With HISS+SOC, we obtain for rhombohedral Ga₈PAs₃Sb₄ (#160) (constrained to the Al₈PAs₃Sb₄ lattice) (remark: doubtful: the gap is so narrow that the bands may be crossed or inverted) a calculated direct band gap of 0.024 eV.
With PBEsol, we obtain for hexagonal Y₂RbCsSe₄ (#187) a mean atomic volume of 30.4 Å³ per atom.
Calculations on Li6BiSb (P4/mmm) (1 + 1 superlattice) with PET-MAD-S 1.6 (machine-learned potential) yield a modulus of rigidity (Hill average) of 23.76 GPa, an isotropic Young's modulus in the Voigt–Reuss–Hill (VRH) scheme of 56.55 GPa, a polycrystalline Poisson's ratio ν (Hill average) of 0.190, a longitudinal wave velocity of the polycrystalline aggregate of 3.808 km s⁻¹, an aggregate shear-wave velocity V_S of 2.356 km s⁻¹ and a Debye temperature from elastic wave velocities of 294.9 K.
With r2SCAN, we obtain for cubic In₃MgO (#221) an enthalpy of formation of -0.23 eV atom⁻¹.
With r2SCAN+rVV10, we obtain for YTeH (P-6m2) (-1.2% uniaxial strain along [0001]) a mean atomic volume of 19.3 Å³ per atom.
With HSE06, we obtain for monoclinic Al₇Ni (#12) a density of electronic states g(E) within roughly 0.2 eV on either side of the Fermi level of 0.292 states/eV per atom.
With sX-LDA, we obtain for orthorhombic YInSc₂N₄ (#65) a calculated direct band gap of 1.599 eV.
Calculations on hexagonal Cu₂TaAg (#187) with EAM (force field) yield an elastic stiffness c11 of 84.49 GPa, an elastic stiffness c12 of 160.1 GPa, an elastic stiffness c13 of 40.60 GPa, an elastic stiffness c33 of 152.8 GPa and an elastic stiffness c44 of 24.98 GPa.
Calculations on Sr2MgB2S6 (C2/m) with r2SCAN+D3(BJ) yield a calculated E_g of 2.02 eV.
Calculations on TiSn2Te6 (P-31m) with HSE06+D3(BJ) yield a mean atomic volume of 28.5 Å³ per atom.
With PBEsol, we obtain for cubic V₂W (#227) a mean atomic volume of 13.8 Å³ per atom.
With PBEsol+SOC, we obtain for cubic TaFeF₆ (#225) a density of electronic states g(E) within roughly 0.2 eV on either side of the Fermi level of 0.615 states/eV per atom, a largest on-site spin moment of 3.436 Bohr magnetons and a largest magnitude of the atomic orbital moment μ_L of 0.153 Bohr magnetons.
With HISS, we obtain for cubic NbGaBa₂O₆ (#225) ((111)-plane biaxial strain: +1.5%) a calculated E_g of 5.41 eV.
With EAM (force field), we obtain for rhombohedral MoW₄Ta₂ (#166) (uniaxial strain ∥ [0001]: +0.8%) a lowest optical phonon frequency at Γ (imaginary shown as negative) of 114.2 1/cm.
With r2SCAN, we obtain for Ti4PN2S (P-6m2) a calculated density of 4.836 g cm⁻³, an average nearest-neighbor distance ⟨d_NN⟩ of 2.218 Å, a lattice parameter a of 3.171 Å, a c lattice constant of 11.14 Å and an average P-site bond length (6 nearest neighbors) of 2.501 Å.
With PBEsol, we obtain for trigonal In₂GaSb₃ (#156) an elastic stiffness c33 of 86.44 GPa, an elastic stiffness c44 of 20.42 GPa, a polycrystalline Poisson's ratio ν (Hill average) of 0.284, a Vickers hardness (empirical model) of 3.428 GPa, a longitudinal wave velocity of the polycrystalline aggregate of 3.655 km s⁻¹ and an aggregate shear-wave velocity V_S of 2.007 km s⁻¹.
Calculations on monoclinic BiLaRb₂S₄ (#10) with PBEsol yield an electron effective mass m* of 0.40 m₀.
Calculations on tetragonal Ni₂RuW (#139) with PBEsol yield an orientation-averaged ρλ product of 9.326 10⁻¹⁶ Ω m², a basal-plane resistivity scaling figure of merit (ρ_0λ) of 9.682 10⁻¹⁶ Ω m², a ρ_0 × λ (∥ c) of 8.688 10⁻¹⁶ Ω m², a ΔE (vs. I4̄m2 phase) of 26.20 meV/atom, a polycrystalline Poisson's ratio ν (Hill average) of 0.313 and a longitudinal wave velocity of the polycrystalline aggregate of 5.824 km s⁻¹.
With PBE0, we obtain for pyrite-type silicon dioxide (under 6 GPa) a mean atomic volume of 7.1 Å³ per atom. Experiment gives SiO2 (P3121) at ambient pressure a volume of 12.58 Å³/atom (diffraction).
Calculations on AgInRuH6 (P312) with r2SCAN yield a mean atomic volume of 10.1 Å³ per atom.
With HSEsol, we obtain for tetragonal Al₂PdIr₂FeTi₂ (#115) a density of electronic states g(E) within roughly 0.2 eV on either side of the Fermi level of 0.300 states/eV per atom, a spin polarisation near the Fermi level of 17.18 % and a largest on-site spin moment of 2.377 Bohr magnetons.
Calculations on orthorhombic RuGe₂ (#58) (constrained to the PtGe₂ lattice) with optPBE-vdW yield a density of electronic states g(E) within roughly 0.2 eV on either side of the Fermi level of 0.104 states/eV per atom.
Calculations on SrPo (Fm-3m) with HSE06 yield a calculated E_g of 2.25 eV.
With r2SCAN+rVV10, we obtain for hexagonal Rh₃W (#194) a mean atomic volume of 13.9 Å³ per atom. In experiments on it, the volume is 14.00 Å³/atom (diffraction).
With HSE06, we obtain for cubic RhPt₃ (#221) (constrained to the Mn₃Rh lattice) a density of electronic states g(E) within roughly 0.2 eV on either side of the Fermi level of 0.914 states/eV per atom and a Fermi velocity averaged over the Fermi surface of 5.863 10⁵ m/s.
With HSE06, we obtain for delafossite CuLaO₂ ((0001)-plane biaxial strain: -1.2%) a lattice parameter a of 3.789 Å, a c lattice constant of 17.18 Å, a calculated density of 5.467 g cm⁻³, an average nearest-neighbor distance ⟨d_NN⟩ of 1.964 Å, a minimum distance from La to its nearest neighbors of 2.428 Å and a distance from La to its farthest first-shell neighbor of 2.428 Å. In experiments on unstrained CuLaO2 (delafossite, R-3m), a = 3.833, c = 17.092 Å.
With r2SCAN, we obtain for trigonal CdYCsI₆ (#149) (remark: without LO-TO splitting) a maximum zone-center phonon frequency (no LO-TO splitting) of 170 1/cm.
With LDA, we obtain for cubic Sc₃MgN (#221) a density of electronic states g(E) within roughly 0.2 eV on either side of the Fermi level of 1.200 states/eV per atom.
Calculations on orthorhombic GaY₄As₅ (#44) with PBEsol yield a low-frequency dielectric constant of 12.8.
With LDA, we obtain for rhombohedral Li₄Ge₄As₃P (#160) (remark: doubtful: it includes the strain energy of another functional's geometry) an enthalpy of formation of -0.30 eV atom⁻¹.
With LDA, we obtain for tetragonal Zn₄FeMn (#123) (uniaxial strain ∥ [100]: +0.8%) a magnetic moment of 0.84 Bohr magnetons per atom.
Calculations on monoclinic W₂SrO₆ (#12) (under biaxial strain of -1.5% in the (001) plane, other dimensions fixed) with PBEsol yield a mean in-plane normal stress in the tension-positive convention of -5.499 GPa.